At the HSE06+D3 level, Zn2MoO4(SeO3) [P21] (remark: D3 may have made this false) shows a calculated energy band gap of 5.43 eV.

According to DFT (r2SCAN), delafossite copper indium oxide [R-3m] has a calculated energy band gap of 0.68 eV.

At the evGW0 level, HgIn2S4 [Fd-3m] (on the r2SCAN structure) shows a calculated energy band gap of 1.58 eV. In experiments on it, the band gap is 2.0 eV (spinel, 300 K, direct, optical).

According to hybrid DFT (HSE06), cubic perovskite caesium tin chloride (on the r2SCAN+rVV10 structure) has a calculated energy band gap of 1.14 eV. Experiment gives CsSnCl3 (Pm-3m) a band gap of 2.83 eV (cubic perovskite, powder, 300 K, UV-visible diffuse reflectance).